We ran DFT-HSE06 on Ni2AgAl3 in P4/mmm, tetragonal and found that its volume is 13.3 Å³/atom.
When a neutral Pd monovacancy in Hf3Pd4Ge2Si2 in C2/m, monoclinic (supercell size: 33 atoms) is calculated with DFT-r2SCAN, the density of states within about 0.4 eV of the Fermi level is 0.315 states/eV per atom.
When the (111) surface plane of CaTl3 in Pm-3m, cubic (film 11.0 angstroms in thickness) is calculated with DFT-r2SCAN (remark: doubtful), the density of states within about 0.2 eV of the Fermi level is 0.701 states/eV per atom.
When a neutral Al-on-P antisite (site 2 of 4) in GaAl4P4As in Cm, monoclinic (supercell size: 30 atoms) is calculated with DFT-PBEsol (remark: doubtful: the moment doesn't fit the electron count, so bands are partly filled on this k-mesh), the net spin moment of the cell is 1.776 μB and the largest spin moment on one atom is 0.143 μB.
When CsKSSe in P3m1, trigonal is calculated with DFT-r2SCAN, the volume is 38.2 Å³/atom.
When Ba2SnAl in Cm, monoclinic is calculated with MVS, the density of states within about 0.4 eV of the Fermi level is 0.630 states/eV per atom.
When the (100) surface plane of IrRh3 in I4/mmm, tetragonal (film 3.8 angstroms in thickness) is calculated with MS-B86bl, the density of states within about 0.2 eV of the Fermi level is 1.861 states/eV per atom.
We ran DFT-r2SCAN on the (100) surface of RhPt5 in Cmmm (5.8 Å film) and found that its work function is 5.64 eV.
When the (11-20) surface plane of CaLa2Ir in R-3m, rhombohedral (film 8.3 angstroms in thickness) is calculated with DFT-r2SCAN, the density of states within about 0.2 eV of the Fermi level is 1.040 states/eV per atom.
We ran MS0 on the (100) surface plane of BaZnAlSi2 in I-4m2, tetragonal (film 8.9 angstroms in thickness) and found that its density of states within about 0.2 eV of the Fermi level is 0.225 states/eV per atom.
We ran DFT-HSE06 on a (10-11) thin film of Ir3Sn4 (roughly 7 Å in thickness, outermost Sn sites occupied by Pb) and found that its work function is 3.97 eV.
When MnRu3Ga2 in P2/m, monoclinic is calculated with DFT-PBEsol, the volume is 13.1 Å³/atom.
We ran DFT-PBEsol on wurtzite-stannite MgCu2SiS4 and found that its calculated widest gap near the Fermi level is 1.706 eV and its calculated gap between filled and empty levels is 1.706 eV. Experiment gives it a band gap of 3.2 eV (powder, UV/Vis/NIR diffuse reflectance).
When GdPd2Ga3 in P6/mmm, hexagonal is calculated with DFT-r2SCAN, the formation energy is -0.77 eV/atom.
When the (100) surface plane of KNa4I5 in Immm, orthorhombic (film 4.6 angstroms in thickness) is calculated with DFT-HSE06, the surface energy is 0.16 J/m2.
We ran HSEsol+SOC on the (100) surface of La3B2N4 in Immm (5.4 Å film) and found that its calculated band gap is 0.00 eV.
When the (100) surface of Ti5Si in Cmmm (7.8 Å film) is calculated with DFT-HSE06 (remark: doubtful: it includes the strain energy of another functional's geometry), the surface energy is 1.85 J/m2.
When a (110) thin film of Nb4VC5 (~9 Å slab cut parallel to {321} of the cubic parent structure, with Ta occupying the outermost Nb sites) is calculated with DFT-PBEsol, the work function is 3.82 eV.
We ran BLYP on W2Mo3AlN6 in P3m1 and found that its density of states within about 0.4 eV of the Fermi level is 0.579 states/eV per atom.
We ran HSE12+SOC on the (110) surface plane of BaSiF6 in Fm-3m, cubic (film 9.0 angstroms in thickness) and found that its calculated band gap is 7.28 eV.
We ran DFT-PBEsol on a neutral Fe monovacancy in Ba2FeTaO6 in Fm-3m, cubic (supercell size: 40 atoms) (remark: not the ground state; doubtful: the moment doesn't fit the electron count, so bands are partly filled on this k-mesh) and found that its net spin moment of the cell is 11.64 μB and its largest spin moment on one atom is 3.095 μB.
We ran vdW-DF-C09 on Ta2W4Mo in Cm, monoclinic (remark: doubtful: it includes the strain energy of another functional's geometry) and found that its formation energy is -0.09 eV/atom.
We ran DFT-HSE06 on Fe6Ga2B in P-62m, hexagonal and found that its calculated band gap is 0.00 eV.
We ran r²SCAN+D3(BJ)-ATM on In at the Pt position (site 2 of 2) in TiPt2S5Se in P3m1, trigonal (12.5% In doping) and found that its calculated gap between filled and empty levels is 0.000 eV.
When a neutral P-on-B antisite (site 5 of 6) in B6N3P2As in P3m1, trigonal (48-atom host supercell, chemical potentials taken from the elemental phases) is calculated with DFT (LDA) (remark: doubtful: it includes the strain energy of another functional's geometry), the formation energy is 4.73 eV.
We ran DFT-r2SCAN on Zn4As5P3 in P1 and found that its mean distance from As to its 4 nearest neighbours is 2.410 Å.
We ran DFT-PBEsol on a (001) film of CoNi2Al2 (about 7 Å thick (on the ordered crystal's own axes)) and found that its density of states within about 0.2 eV of the Fermi level is 0.668 states/eV per atom.
We ran DFT-HSE06 on SrTl in Pm-3m, cubic and found that its density of states within about 0.2 eV of the Fermi level is 0.481 states/eV per atom and its mean Fermi velocity is 9.587 10⁵ m/s.
We ran DFT-HSE06 on the (101) surface plane of Sc2BiO2 in I4/mmm, tetragonal (film 7.0 angstroms in thickness) (remark: doubtful: the k-mesh, or the interpolation on it, may be too coarse) and found that its work function is 2.98 eV.
When N at the O position (site 2 of 3) in AgInSe2O8 in C2/m, monoclinic (1 out of 32) is calculated with r²SCAN+D3(BJ), the net spin moment of the cell is 1 μB and the largest spin moment on one atom is 0.456 μB.
When the (010) surface plane of Zr2Ti3Ge4 in P21/c, monoclinic (film 13.8 angstroms in thickness) is calculated with DFT-PBEsol, the work function is 3.42 eV.
When La9ScSn2 in P4/mmm, tetragonal is calculated with DFT (LDA), the density of states within about 0.4 eV of the Fermi level is 1.233 states/eV per atom.